- thiospinel Ti₂CuS₄ in Fd-3m, biaxially strained by +2% in the (001) plane: GFN1-xTB (tight binding) theoretical band gap E_g 0.0 eV [experiment: unstrained Ti2CuS4 (Fd-3m): band gap = 0 eV (a metal, no gap)]
- CrTa₂Si₆ in C222: GGA-PBEsol ΔE_f -0.5 eV atom⁻¹
- AlIn₂GaO₆ in R3: r²SCAN electron effective mass m* 0.26 m_0
- TaSe₂ in P6₃/mmc: GGA-PBEsol theoretical band gap E_g 0.0 eV [experiment: band gap = 0 eV (2H, a metal, no gap)]
- Ge2SiC in P3m1, at 1.5 GPa: LDA V/N 15 Å3/atom
- Cr₅P₄I₄ in P3m1, biaxially strained by +3% in the (0001) plane: SevenNet-l3i5 (machine-learned potential) E(ε) − E(0) 11.40 meV per atom, direction-averaged in-plane stress σ_ip (positive for tension) 2.542 GPa
- BiPb in Pm-3m: GGA-PBE V/N 32 Å3/atom
- Pd₆ScNaO₈ in Pm-3: GGA-PBEsol (remark: without LO-TO splitting) highest-frequency Γ mode without LO–TO splitting 614 cm^-1
- C14 Laves phase NbFe2 in P63/mmc, +2% biaxial strain in the (0001) plane: RPBE theoretical band gap E_g 0.0 eV
- PtHfP₂Cl₂ in P2/m: MACE-MPA-0 (machine-learned potential) lowest optical phonon frequency at Γ (imaginary shown as negative) -172.1 cm^-1
- hexagonal TiBaO₃, uniaxial ε_[0001] = +2%, ε_⊥ = 0: SevenNet-0+D3(BJ) (machine-learned potential) E(ε) − E(0) 4.471 meV per atom, σ_uniaxial (tensile > 0) 5.290 GPa
- Bi₂Ba₂LiNa in P-62m: PBE+D3(BJ) m_h* (harmonic average over directions) 0.149 m_0
- LuGa2AlO6 in Cm, +1.5% biaxial strain in the (001) plane: GGA-PBE maximum first-shell O–neighbour separation r_max 2.257 angstrom, strain along the (001) plane normal -0.795 %
- CdI₂, sheet, in-plane strain: +0.75%, biaxial: GGA-PBEsol lowest optical phonon frequency at Γ (imaginary shown as negative) 51.73 cm^-1
- GaSc5N6 in Amm2, -1.5% biaxial strain in the (001) plane: PET-OMAD-S (machine-learned potential) E(ε) − E(0) 4.758 meV per atom, direction-averaged in-plane stress σ_ip (positive for tension) -4.024 GPa
- NiBi2HfO6 in R3: PBEsol+U magnetic moment 0.2 μ_B/atom
- kesterite SnZnCu₂Se₄ in I-4, biaxially strained by -0.75% in the (001) plane: GGA-PBEsol E(ε) − E(0) 0.567 meV per atom, direction-averaged in-plane stress σ_ip (positive for tension) -0.541 GPa
- SnHfMg₂O₆ in I4/m: GGA-PBE V/N 12 Å3/atom
- SiGe in R-3m: GFN1-xTB (tight binding) (remark: without LO-TO splitting) highest-frequency Γ mode without LO–TO splitting 390 cm^-1 [experiment: Si0.5Ge0.5 (diamond-type random alloy, Fd-3m): highest zone-centre phonon = 490 cm⁻¹ (film, 300 K, Raman scattering)]
- rock-salt BaS in Fm-3m: r²SCAN theoretical smallest valence-to-conduction band gap at the same k-point 2.694 eV [experiment: smallest direct gap = 3.94 eV (NaCl structure, 2 K, at X)]
- SnInNb₆ in Pm-3: GGA-PBE theoretical band gap E_g 0.0 eV
- Cd₄Mg₂S₃Se₃ in P3m1, pressurized to 4 GPa: r²SCAN volume change -6.080 %
- LaBaLiTeO₆ in F-43m: r²SCAN (remark: doubtful) electron effective mass m* 2.13 m_0
- Ni₂CoMgC in P4/mmm, shear strain of +3% between the [100] and [001] directions: SevenNet-0 (machine-learned potential) E(ε) − E(0) 0.684 meV per atom, tangential stress 0.668 GPa